- ordered Ge₀.₃Si₀.₇ (space group Imm2): PBEsol heat of formation 0.02 eV atom⁻¹
- Ga₂NiLi (space group Fm3̄m): r²SCAN mean atomic volume 12.5 Å^3/atom
- Ca2IrCrO6 (space group P-1): PBE+U magnetic moment 0.32 μB per atom
- ordered CdS₀.₇₅Se₀.₂₅ (space group Pmm2): PBE cell parameter a 4.238 angstrom, unit cell dimension b 8.481 angstrom, c-axis length 5.988 angstrom, ρ_calc 4.821 g/cm^3, nearest-neighbor distance averaged over all atoms 2.580 angstrom, shortest Cd nearest-neighbour distance 2.564 angstrom
- B₆N₅Sb (space group Amm2): revPBE+D3(BJ) theoretical electronic band gap 0.00 eV
- TaYBa₂O₆ (space group P4/mmm), -2% uniaxial strain along [110]: PBE electron band mass 0.59 m₀
- ordered Si₀.₅Ge₀.₅ (space group P1), at 10 GPa: Tersoff (force field) (remark: doubtful: it relaxed to a cell whose proportions differ from the given one's by over 8%; without LO-TO splitting) highest optical phonon frequency at Γ 548 1/cm; vs experiment: Si0.5Ge0.5 (diamond-type random alloy, Fd-3m): highest zone-centre phonon = 490 cm⁻¹ (film, 300 K, Raman scattering)
- ZnGeO₃ (space group R3m): PBE+D3(BJ) heat of formation -1.31 eV atom⁻¹
- Ga₇InTe₃Se₅ (space group P3m1), +1.12% shear strain between [11-20] and [0001]: LDA strain energy 0.078 meV per atom, τ 0.088 GPa
- AlScO₃ (space group R3̄): r²SCAN theoretical electronic band gap 5.04 eV
- CrLi₂Cs₂O₄ (space group P1̄): PBE+U magnetic moment 0.22 μB per atom
- Au₅HCl₄ (space group I4/mmm), at 1.5 GPa: PET-OMat-S+D3(BJ) (machine-learned potential) mean atomic volume 22.3 Å^3/atom
- Al₂GaInN₄ (space group Pm): PBEsol theoretical direct band gap 1.739 eV
- double perovskite OsCaBa₂O₆, +0.75% biaxial strain in the (111) plane: PBEsol mean atomic volume 14.6 Å^3/atom; vs experiment: unstrained OsCaBa2O6 (Fm-3m): volume = 14.60 Å³/atom (diffraction)
- cubic LaAlO3 (space group Pm-3m), +3% uniaxial strain along [110]: HSE06 theoretical electronic band gap 4.47 eV; vs experiment: unstrained LaAlO3 (perovskite, R-3c): band gap = 5.6 eV
- TaNb3N4 (space group Imm2): MACE-MPA-0 (machine-learned potential) heat of formation -1.09 eV atom⁻¹
- AlRu₃HfN₃ (space group P6̄m2), on the lattice of HfTi3AlN3: r²SCAN nearest-neighbor distance averaged over all atoms 2.170 angstrom, average first-shell bond length around the Ru site 2.162 angstrom
- NiCdCl₄ (space group C2/m), +2.4% uniaxial strain along [010]: rVV10 magnetic moment 0.33 μB per atom
- Zn₄Pd₂AuPt (space group Pmmm): PET-OMat-S (machine-learned potential) Hill-averaged shear modulus GH 46.81 GPa, Hill-averaged Young's modulus 126.5 GPa
- Mg6CdZnO8 (space group P4/mmm), +1% uniaxial strain along [001]: PBEsol average Poisson strain -0.274 %
- Ti2S2Se, sheet: PBE density of states within about 0.2 eV of the Fermi energy 0.795 states/eV per atom
- CsK3Cl4 (space group Pm-3m): CHGNet 0.3.0 (machine-learned potential) mean atomic volume 35.4 Å^3/atom
- rock-salt PbTe (space group Fm3̄m), +1% biaxial strain in the (001) plane: PBEsol wavenumber of the lowest-lying optical phonon at the Brillouin zone centre (negative if imaginary) 30.42 1/cm
- scheelite-type NaO₄I, at 6 GPa: PBE cell parameter a 5.198 angstrom, c-axis length 11.47 angstrom, ρ_calc 4.585 g/cm^3, nearest-neighbor distance averaged over all atoms 1.899 angstrom, shortest I nearest-neighbour distance 1.795 angstrom, longest center-to-vertex distance in the I coordination polyhedron 1.795 angstrom; vs experiment: NaO4I (I41/a) at ambient pressure: density = 4.17 g/cm³; NaO4I (scheelite type, I41/a) at ambient pressure: a = 5.32, c = 11.93 Å